Within HSE12s, a 2D form of Br₆Ca₂Mn is found to have a calculated maximum gap around the Fermi energy of 5.409 eV, a calculated occupied-unoccupied gap of 5.409 eV and a largest on-site spin moment of 4.631 μ_B.

Within B1WC, As₇Ga₆In in R3 is found to have a calculated maximum gap around the Fermi energy of 1.081 eV and a calculated occupied-unoccupied gap of 1.081 eV.

La₂LiO₆Ru in C2/m was studied in r2SCAN+rVV10 (remark: not the ground state), where its calculated maximum gap around the Fermi energy equals 0.951 eV and its calculated occupied-unoccupied gap equals 0.951 eV.

A neutral cesium-site vacancy in cubic cesium cadmium chloride in Pm3̄m (35 atoms per supercell) was studied in HSE06, where its calculated maximum gap around the Fermi energy equals 3.043 eV and its calculated occupied-unoccupied gap equals 0.000 eV. In the lab, undoped CsCdCl3 (P63/mmc) shows an optical gap of 4.75 eV (optical absorption).

Within B1WC, Sr₂SnO₄ (strontium orthostannate) in Cmce is found to have a calculated maximum gap around the Fermi energy of 4.377 eV and a calculated occupied-unoccupied gap of 4.377 eV. When Sr2SnO4 (Cmce) is measured, the optical gap is 4.6 eV (roughly, at an unstated temperature, by optical absorption).

A neutral zinc-site vacancy (site 1 of 3) in Cd₂SSe₄Zn₃ in R3m (30 atoms per supercell) was studied in HSE12s (remark: doubtful: the moment doesn't fit the electron count, so bands are partly filled on this k-mesh), where its calculated maximum gap around the Fermi energy equals 1.647 eV, its calculated occupied-unoccupied gap equals 0.000 eV, its total spin magnetic moment of the cell equals 1 μ_B and its largest on-site spin moment equals 0.390 μ_B.

Within LDA, Bi substituting for Zr in monoclinic ZrO2 in P21/c (1 in 16) is found to have a calculated maximum gap around the Fermi energy of 2.506 eV and a calculated occupied-unoccupied gap of 0.080 eV. Experimentally, undoped ZrO2 (monoclinic, P21/c) has a band gap of 5.83 eV (direct).

A tin-on-germanium substitution in GeO₂ (germanium dioxide) in Ima2 (Sn doping level: 8.33%) was studied in HISS, where its calculated maximum gap around the Fermi energy equals 6.654 eV and its calculated occupied-unoccupied gap equals 6.654 eV. In the lab, undoped GeO2 (amorphous) shows an optical gap of 5.63 eV.

Within HSE06, LaCuOTe (lanthanum copper oxytelluride) in P4/nmm is found to have a calculated maximum gap around the Fermi energy of 2.248 eV and a calculated occupied-unoccupied gap of 2.248 eV. When it is measured, the band gap is 2.3 eV (ZrCuSiAs type).

CdZn2S2Se in P63mc was studied in HSE06, where its calculated maximum gap around the Fermi energy equals 2.407 eV and its calculated occupied-unoccupied gap equals 2.407 eV.

Within HSE06, Ga substituting for Cd (site 2 of 3) in Mg3Cd3SSe5 in Cm (1 in 9) is found to have a calculated maximum gap around the Fermi energy of 2.237 eV and a calculated occupied-unoccupied gap of 0.000 eV.

Within LAK, a neutral oxygen-site vacancy (site 1 of 2) in Li₂TiO₃ (lithium metatitanate) in C2/c (36 atoms per supercell) is found to have a calculated maximum gap around the Fermi energy of 2.326 eV and a calculated occupied-unoccupied gap of 0.000 eV.

Ca substituting for Mg in Mg2MnO3 in C2/m (1 in 8) was studied in r2SCAN, where its calculated maximum gap around the Fermi energy equals 2.226 eV and its calculated occupied-unoccupied gap equals 2.226 eV.

Within sX-LDA, Mn substituting for Sb (site 2 of 2) in GeSb2Te4 in R3m (1 in 8) (remark: doubtful: the moment doesn't fit the electron count, so bands are partly filled on this k-mesh) is found to have a calculated maximum gap around the Fermi energy of 0.399 eV, a calculated occupied-unoccupied gap of 0.000 eV, a total spin magnetic moment of the cell of 4.5 μ_B and a largest on-site spin moment of 4.688 μ_B.

Te substituting for P (site 4 of 4) in Al6P4AsSb in Pm (1 in 16) was studied in r2SCAN+SOC, where its calculated maximum gap around the Fermi energy equals 0.817 eV and its calculated occupied-unoccupied gap equals 0.000 eV.

A nickel-on-platinum substitution in pyrite platinum diphosphide (1 of 8 replaced) was studied in PBE0, where its calculated maximum gap around the Fermi energy equals 1.701 eV and its calculated occupied-unoccupied gap equals 1.701 eV.